{"formula": "NaCl", "sg": "R3m", "case": "(112̄0) plane strained biaxially by -3%", "xc": "r²SCAN", "electron effective mass [electron masses]": 0.48}
{"formula": "PdInSn", "sg": "R3m", "xc": "SevenNet-0 (machine-learned potential)", "lowest optical phonon at the zone centre (negative if imaginary) [cm⁻¹]": 69.06}
{"formula": "Mn2FeGa", "sg": "P4/mmm", "xc": "PBEsol", "density of states within about 0.2 eV of the Fermi level [states/eV per atom]": 0.827, "mean Fermi velocity [10⁵ m/s]": 2.530, "spin polarisation near the Fermi level [%]": -0.41, "largest spin moment on one atom [μB]": 1.920, "magnetocrystalline anisotropy (positive for an easy axis) [meV/atom]": 0.118, "magnetocrystalline anisotropy per volume (positive for an easy axis) [MJ/m³]": 1.627}
{"formula": "KCdCl2Br", "sg": "P4/mmm", "xc": "BLYP", "hole mass (harmonic mean over directions) [m_e]": 1.610, "shear modulus (Hill average) [GPa]": 10.19, "Young's modulus (Hill average) [GPa]": 26.92, "elastic constant C11 [GPa]": 47.05, "elastic constant C12 [GPa]": 15.22}
{"formula": "K2SiAsP", "sg": "Ima2", "case": "-0.8% uniaxial strain along [001]", "xc": "MACE-MPA-0 (machine-learned potential)", "volume [Å³ per atom]": 28.6}
{"formula": "FeSi-type RuGe", "xc": "r2SCAN0", "remark": "doubtful", "calculated smallest direct gap [eV]": 1.466, "measured": "band gap 0.15 eV (B20 cubic, ceramic, electrical resistivity)"}
{"formula": "paramontroseite VO₂", "sg": "Pnma", "case": "+2% axial strain in the [001] direction", "xc": "BEEF-vdW", "magnetic moment [μB per atom]": 0.33}
{"formula": "UMn₂Ge₂", "sg": "I4/mmm", "case": "(001) plane strained biaxially by +3.6%", "xc": "HISS", "density of states within about 0.2 eV of the Fermi level [states/eV per atom]": 0.241, "spin polarisation near the Fermi level [%]": -12.60, "largest spin moment on one atom [μB]": 4.261}
{"formula": "Rh₅Fe", "sg": "P4/mmm", "xc": "HSE06", "density of states within about 0.4 eV of the Fermi level [states/eV per atom]": 0.744, "largest spin moment on one atom [μB]": 3.559}
{"formula": "Sn", "sg": "Cmcm", "xc": "PBEsol", "volume [Å³ per atom]": 37.7, "measured": "Sn (I41/amd): volume 27.06 Å³/atom (298 K, diffraction)"}
{"formula": "Rh₂ZnAuBi₈", "sg": "I4/mmm", "xc": "rev-vdW-DF2", "density of states within about 0.4 eV of the Fermi level [states/eV per atom]": 0.353}
{"formula": "AsS2", "sg": "Pa-3", "xc": "vdW-DF3-opt2", "density of states within about 0.4 eV of the Fermi level [states/eV per atom]": 0.706, "energy relative to the P21 structure [meV/atom]": 275.8}